When a (100)-oriented Ca<sub>2</sub>Cu<sub>3</sub>O<sub>5</sub> surface [Cmmm, orthorhombic] (5.8 Å film) is calculated with WC, the E<sub>surf</sub> is 1.24 J/m2.

We ran PBEsol+DMFT on Tl<sub>2</sub>MnBrCl<sub>5</sub> [I4mm, tetragonal] and found that its largest persistent d-electron local moment in the paramagnet is 3.186 μ_B and its largest instantaneous d-shell moment m<sub>inst</sub> is 3.399 μ_B.

When Bi<sub>Co</sub> in Li<sub>2</sub>CoSnS<sub>4</sub> [Pc, monoclinic] (1 in 4) is calculated with vdW-DF2 (remark: doubtful: it includes the strain energy of another functional's geometry), the substitution energy E<sub>sub</sub> is 1.01 eV.

We ran HSE12s on Co<sub>4</sub>Ni [Immm, orthorhombic] (remark: doubtful: the cells may be in different spin or electronic states, so their differences needn't come from the stated change) and found that its magnetization M is 1.82 μB per atom.

When neutral Y<sub>Ca</sub> in Ca<sub>2</sub>YAu<sub>3</sub> [Cmmm, orthorhombic] (24-atom cell, from the pure elements) is calculated with PET-MAD-S 1.6 (machine-learned potential), the energy of formation is -0.24 eV.

We ran DFT-PBEsol on SrMg2PtSi [I4mm] and found that its bulk modulus B is 64 GPa.

We ran HSE12s on a (010)-oriented CaBi<sub>2</sub>O<sub>4</sub> surface [Fdd2, orthorhombic] (8.9 Å film) and found that its calculated lowest direct bandgap is 3.447 eV.

When Fe3RhPd2 [Cmmm] is calculated with DFT-PBEsol, the average DOS within approximately ±0.2 eV of the Fermi level is 0.891 states/eV per atom, the spin polarisation in the vicinity of the Fermi level is -27.38 % and the maximum local spin moment is 2.875 μ_B.

When Mn<sub>Cr</sub> in Ta<sub>2</sub>CrB<sub>2</sub> [P4/mbm, tetragonal] (1 in 6) is calculated with rMS-RPBEl (remark: doubtful: it includes the strain energy of another functional's geometry), the substitution energy E<sub>sub</sub> is -0.06 eV.

We ran DFT-PBEsol on neutral Y<sub>Mg</sub> in Mg<sub>3</sub>Y<sub>3</sub>PtSi<sub>2</sub> [P-62m, hexagonal] (27-atom cell) and found that its average DOS within approximately ±0.4 eV of the Fermi level is 0.410 states/eV per atom.

When a (010)-oriented film of FeCo<sub>2</sub>B (about 10 Å thick, with Pd for the outermost Co) is calculated with DFT-PBEsol, the magnetization M is 0.93 μB per atom.

We ran DFT-PBEsol on Pb substituting for Ag (10-fold site) in LaAg9Zn3 [P-1] (1 in 18) and found that its substitution energy E<sub>sub</sub> is 0.54 eV.

When As<sub>Se</sub> (site 1 of 3) in Zn<sub>7</sub>S<sub>4</sub>Se<sub>3</sub> [R3m, rhombohedral] (1 in 9) is calculated with DFT-r2SCAN, the substitution energy E<sub>sub</sub> is 2.12 eV.

We ran DFT-HSE06 on a (100) film of MgRh2Zn2 (about 14 Å thick (on the ordered crystal's own axes), with In for the outermost Zn) and found that its work function Φ is 3.99 eV.

We ran DFT-r2SCAN on a (0001)-oriented Pt<sub>7</sub>Pd<sub>2</sub> surface [P-31m, trigonal] (6.8 Å film) and found that its E<sub>surf</sub> is 1.64 J/m2.

When Ta<sub>3</sub>Ag<sub>2</sub> [Fmmm, orthorhombic] is calculated with rev-vdW-DF2, the average DOS within approximately ±0.4 eV of the Fermi level is 0.606 states/eV per atom.

We ran DFT-PBEsol on a (100)-oriented CaCo<sub>2</sub>Si<sub>2</sub> surface [I4/mmm, tetragonal] (11.5 Å film) and found that its average DOS within approximately ±0.2 eV of the Fermi level is 0.590 states/eV per atom.

When the (110) surface of CaAuAgIn [F-43m] (9.8 Å film) is calculated with DFT-PBEsol, the work function Φ is 3.29 eV.

When a vanadium dopant on a Nb site in Nb<sub>6</sub>RhAu [Pm-3, cubic] (1 in 24) is calculated with DFT-r2SCAN, the average DOS within approximately ±0.4 eV of the Fermi level is 0.977 states/eV per atom.

We ran DFT-PBEsol on SrYAgSe<sub>3</sub> [P2<sub>1</sub>/m, monoclinic] and found that its length of lattice vector a is 8.306 Å, its cell length b is 4.111 Å, its lattice parameter c is 9.179 Å, its volumetric mass density is 5.700 g/cm3, its average nearest-neighbour interatomic distance is 2.778 Å and its β angle of the conventional unit cell is 104.3 degrees.

When KCaClBr<sub>2</sub> [Cmcm, orthorhombic] is calculated with HISS+SOC, the m<sub>e</sub>* is 0.38 m₀.

When a neutral Ga vacancy (next to 4 As) in Ga8P3As3Sb2 [Amm2] (32-atom cell) is calculated with DFT (LDA), the calculated widest band gap in the vicinity of the Fermi level is 0.295 eV and the calculated E<sub>gap</sub> (HOMO-LUMO) is 0.000 eV.

When WCo<sub>5</sub>Pt<sub>6</sub> [Cmmm, orthorhombic] is calculated with EAM (force field), the Voigt–Reuss–Hill shear modulus is 66.52 GPa, the VRH Young's modulus is 182.7 GPa, the Poisson's ratio (Voigt–Reuss–Hill average) is 0.373, the polycrystalline longitudinal sound velocity is 4.404 km/s, the transverse wave speed c<sub>T</sub> in a polycrystalline solid is 1.981 km/s and the θ<sub>D</sub> from elastic constants is 279.6 K.

When ordered Cd<sub>0.5</sub>Zn<sub>0.5</sub>I<sub>2</sub> [P-4m2, tetragonal] is calculated with HSE06+D3(BJ), the calculated widest band gap in the vicinity of the Fermi level is 3.262 eV and the calculated E<sub>gap</sub> (HOMO-LUMO) is 3.262 eV.

We ran CHGNet 0.3.0 (machine-learned potential) on NiSbO<sub>4</sub> [I4<sub>1</sub>md, tetragonal] and found that its bulk modulus B is 115 GPa.

We ran vdW-DF-cx on a (100)-oriented YInO<sub>3</sub> surface [Pnma, orthorhombic] (11.6 Å film) and found that its calculated lowest direct bandgap is 1.983 eV.

We ran AM05 on Ti substituting for Ir in NaBaIrH6 [F-43m] (1 in 4) and found that its total spin magnetic moment of the cell is 1 μ_B and its maximum local spin moment is 0.502 μ_B.

When the (0001) surface of Ba3RuN3 [P63/m] (10.9 Å film) is calculated with MS1 (remark: doubtful: the gap is so narrow that the bands may be crossed or inverted), the calculated lowest direct bandgap is 0.101 eV.

When Ge substituting for O in geikielite (MgTiO3) [R-3] (1 in 24) is calculated with DFT-r2SCAN, the substitution energy E<sub>sub</sub> is 10.46 eV.

We ran r²SCAN+SOC on neutral H<sub>i</sub> in Cd<sub>6</sub>S<sub>5</sub>Se [P2/m, monoclinic] (48-atom cell, from the pure elements) (remark: doubtful: it includes the strain energy of another functional's geometry) and found that its energy of formation is 0.84 eV.

Experimentally, undoped MoO3 (Pnma) has a band gap of 2.8 eV (powder, diffuse reflectance). We ran DFT-HSE06 on Si<sub>O</sub> (site 3 of 3) in MoO<sub>3</sub>-II (1 in 24) (remark: doubtful) and found that its calculated widest band gap in the vicinity of the Fermi level is 0.933 eV, its total spin magnetic moment of the cell is 0.500 μ_B and its maximum local spin moment is 0.252 μ_B.

We ran rVV10 on a two-dimensional crystal of ordered HfS<sub>0.5</sub>Te<sub>1.5</sub> [C2/m, monoclinic] (2 layers) and found that its cleavage energy is 0.34 J/m2.